First-principles data

SevenNet-l3i5 (machine-learned potential) run on TiTaAl2 (Amm2) finished: formation energy from the elements = -0.34 eV/atom
GGA-PBE run on Ge3As4 (#176) finished: V/N = 27.9 Å3/atom
MACE-MPA-0 (machine-learned potential) run on intermetallic Ba2ZnBi2 (#72) finished: V/N = 38.6 Å3/atom [experiment: volume 36.96 Å³/atom (200 K, diffraction)]
DFT-LDA run on diamond cubic Si finished: GH = 65.84 GPa, isotropic Young's modulus in the Voigt–Reuss–Hill (VRH) scheme = 161.0 GPa, elastic tensor component C11 = 163.9 GPa, elastic tensor component C12 = 63.07 GPa, elastic tensor component C44 = 78.70 GPa [experiment: shear modulus 66.5 GPa, Young's modulus 165 GPa (bulk), C11 165.78 GPa (single crystal, 298 K), C12 63.9 GPa (diamond, single crystal, pure), C44 79.6 GPa (cubic, single crystal, 298 K)]
PET-MAD-S 1.6 (machine-learned potential) run on cesium oxide CsO (#71), at 1 GPa finished: min. optical phonon freq. at Γ (imag. as negative) = 73.83 1/cm
GGA-PBE run on Cu4CoNiSn2 (Amm2) finished: longest Cu–X distance (X = first-shell neighbor) = 2.875 Å
EAM (force field) run on intermetallic NiCoAl2 (#160) (remark: doubtful: it relaxed to a cell whose proportions differ from the given one's by over 8%) finished: K0 = 78 GPa
DFT-LDA run on Hg2SnSe2Te (I4/mmm) finished: crystal density = 8.979 g/cm3, mean nearest-neighbour (NN) spacing = 2.806 Å, lattice parameter a = 4.170 Å, unit cell dimension c = 17.14 Å, average nearest-neighbor distance at the 6-coordinate Hg site = 2.917 Å
GGA-PBE run on lead tin titanium oxide Pb2SnTiO6 (#99), -4.5% biaxial strain in the (001) plane finished: ΔE vs. the undeformed cell = 2.205 meV/atom, average in-plane stress (tensile positive) = -2.420 GPa
MACE-MPA-0 (machine-learned potential) run on bcc Co finished: V/N = 11.1 Å3/atom [experiment: Co (Fm-3m): volume 11.13 Å³/atom (diffraction)]
r²SCAN run on indium zinc bismuth sulfide InZnBiS4 (#82), at 0.5 GPa finished: V/N = 26.0 Å3/atom
MACE-MPA-0+D3(BJ) (machine-learned potential) run on Ca2K3SbO6 (#70), -3.6% uniaxial strain along [010], other dimensions held finished: ΔE vs. the undeformed cell = 10.24 meV/atom, σ (uniaxial, tension positive) = -6.555 GPa
PBE+D3(BJ) run on ZrPCl (#156) finished: static dielectric constant κ = 21.5
r²SCAN run on GaB12C2 (R-3m) (remark: doubtful: the average over energy may be far from the value at the Fermi level itself, and can even change the other way) finished: density of states within about 0.4 eV of the Fermi energy = 0.122 states/eV per atom
optB88-vdW run on GeSn7 (#215) finished: V/N = 34.9 Å3/atom
GGA-PBE run on intermetallic FeIrMn2 (#225) finished: density of states within about 0.2 eV of the Fermi energy = 0.876 states/eV per atom, mean Fermi speed = 3.221 10⁵ m/s, spin polarisation near the Fermi level = 81.37 %, max. atomic spin moment ms = 2.662 μB
r²SCAN+D3(BJ) run on NbW2ReS8 (Pmm2), -2.4% biaxial strain in the (010) plane, other dimensions held finished: density of states within about 0.4 eV of the Fermi energy = 0.357 states/eV per atom, average in-plane stress (tensile positive) = -6.498 GPa
DFT-LDA run on cadmium mercury telluride CdHg5Te6 (#5) finished: computed lowest direct bandgap = 0.490 eV
MACE-MPA-0 (machine-learned potential) run on cubic perovskite NaSbO3 finished: GH = 99.62 GPa, isotropic Young's modulus in the Voigt–Reuss–Hill (VRH) scheme = 244.3 GPa, elastic tensor component C11 = 330.3 GPa, elastic tensor component C12 = 57.92 GPa, elastic tensor component C44 = 80.65 GPa, polycrystalline Poisson's ratio ν (Hill average) = 0.226
PBE+D3(BJ) run on As2Se3 (#12) (remark: without LO-TO splitting) finished: maximum zone-center phonon frequency (no LO-TO splitting) = 241 1/cm
DFT-LDA run on rocksalt GeC (#225) finished: density of states within about 0.2 eV of the Fermi energy = 0.393 states/eV per atom, mean Fermi speed = 6.775 10⁵ m/s, total energy with respect to the P63/mmc structure = 415.7 meV/atom
optB88-vdW run on Zn4Hg4S7Se (#156) (remark: doubtful: it includes the strain energy of another functional's geometry) finished: formation energy from the elements = -0.53 eV/atom
SevenNet-0 (machine-learned potential) run on tantalum vanadium silicide Ta2V3Si (#194), +3% biaxial strain in the (0001) plane finished: ΔE vs. the undeformed cell = 19.67 meV/atom, average in-plane stress (tensile positive) = 6.753 GPa
GGA-PBEsol run on iron fluoride FeF2 (#136) (remark: doubtful: the cells may differ in a second way, such as a distortion that only some of them made, so their differences needn't come from the stated change; without LO-TO splitting) finished: maximum zone-center phonon frequency (no LO-TO splitting) = 450 1/cm [experiment: highest zone-centre phonon 496 cm⁻¹ (polarized Raman scattering at room temperature)]
LAK run on Mg4ZnO5 (R-3m) (remark: doubtful: it includes the strain energy of another functional's geometry) finished: formation energy from the elements = -2.75 eV/atom
DFT-LDA run on BiGaO2Te (I4mm) finished: crystal density = 8.688 g/cm3, mean nearest-neighbour (NN) spacing = 2.321 Å, lattice parameter a = 3.685 Å, unit cell dimension c = 12.34 Å, average nearest-neighbor distance at the 4-coordinate Ga site = 2.035 Å
r²SCANh run on benitoite-type TiBaSi3O9, +0.5% biaxial strain in the (10-10) plane finished: computed bandgap energy = 4.64 eV
GGA-PBEsol run on barium lanthanum iron oxide BaLaFe2O6 (#225), spins ferromagnetic finished: lattice parameter a = 7.731 Å, crystal density = 6.956 g/cm3, mean nearest-neighbour (NN) spacing = 2.093 Å
r²SCAN run on theta-CuGa2 (P4/mmm), -1.5% biaxial strain in the (001) plane finished: min. optical phonon freq. at Γ (imag. as negative) = 76.76 1/cm
PBE+D3(BJ) run on Sb2SSeI2 (#31), -1.2% uniaxial strain along [010] finished: lattice parameter a = 4.086 Å, unit-cell edge length b = 8.448 Å, unit cell dimension c = 10.29 Å, crystal density = 5.686 g/cm3, mean nearest-neighbour (NN) spacing = 2.766 Å, shortest S nearest-neighbour distance = 2.509 Å
SevenNet-l3i5 (machine-learned potential) run on AgCu3Ni2Sn2 (Pm), +2% biaxial strain in the (001) plane finished: ΔE vs. the undeformed cell = 4.807 meV/atom, average in-plane stress (tensile positive) = 2.532 GPa
GGA-PBE run on intermetallic CoNiCuAl3 (#6), -0.75% biaxial strain in the (010) plane finished: computed bandgap energy = 0.00 eV